{"formula": "InGa3As3Sb", "sg": "Amm2", "case": "+1.5% shear strain between [010] and [100]", "xc": "PBEsol", "energy difference ΔE with respect to the unstrained lattice [meV/atom]": 0.399, "shear stress [GPa]": 0.335}
{"formula": "SiGe3O8", "sg": "C2", "xc": "optB88-vdW", "electron band mass [m0]": 0.50}
{"formula": "Co1 Cu1 La2 Sb4", "sg": "P-4m2", "case": "(001)-plane biaxial strain: -0.75%", "xc": "PBEsol", "remark": "doubtful", "net spin moment [Bohr magnetons per atom]": 0.12}
{"formula": "Pb2ZrTiO6", "sg": "P4/mmm", "xc": "r2SCAN", "unit-cell parameter a [angstrom]": 4.069, "lattice parameter c [angstrom]": 8.056, "density ρ [g/cm^3]": 8.084, "average nearest-neighbour interatomic distance [angstrom]": 2.146}
{"formula": "Hf1 K1 La1 O6 Ti1", "sg": "Pmm2", "xc": "PBEsol", "unit-cell parameter a [angstrom]": 3.987, "cell parameter along the b axis [angstrom]": 15.94, "lattice parameter c [angstrom]": 4.032, "density ρ [g/cm^3]": 6.486, "average nearest-neighbour interatomic distance [angstrom]": 2.097, "shortest O–neighbor distance in the first coordination shell [angstrom]": 1.848}
{"formula": "Hf1 Mg1 O7 Si2", "sg": "C2", "case": "ε_[010] = +1.5%, uniaxial", "xc": "PBE", "theoretical bandgap [eV]": 4.79}
{"formula": "Ge2 O6 Sn1", "sg": "C2", "case": "(001)-plane biaxial strain: -2.4%", "xc": "TPSS", "atomic volume [Å³ per atom]": 15.2}
{"formula": "GeZrO4", "sg": "Cmmm", "xc": "r2SCAN", "atomic volume [Å³ per atom]": 11.1, "measured": "GeZrO4 (I41/a): volume = 10.41 Å³/atom (diffraction)"}
{"formula": "ordered W0.5Mo0.5Se2", "case": "free-standing 2D crystal, +4% in-plane biaxial strain", "xc": "LDA", "conduction band minimum below the vacuum level [eV]": 4.42}
{"formula": "B1 N1", "sg": "Fmm2", "xc": "PET-OMAD-S (machine-learned potential)", "remark": "doubtful: it includes the strain energy of another functional's geometry", "enthalpy of formation [eV/atom]": -1.35, "measured": "B1 N1 (hexagonal, P63/mmc): formation enthalpy = -60.2 kcal/mol (298 K, fluorine combustion calorimetry)"}
{"formula": "Hf1 Mo1 N2", "sg": "P3m1", "xc": "PBEsol", "atomic volume [Å³ per atom]": 10.7}
{"formula": "Bi1 Cd3 P1", "sg": "Cmme", "case": "pressure: 2 GPa", "xc": "PBEsol", "remark": "doubtful", "electronic DOS in a window of about ±0.2 eV centered on the Fermi energy [states/eV per atom]": 0.324}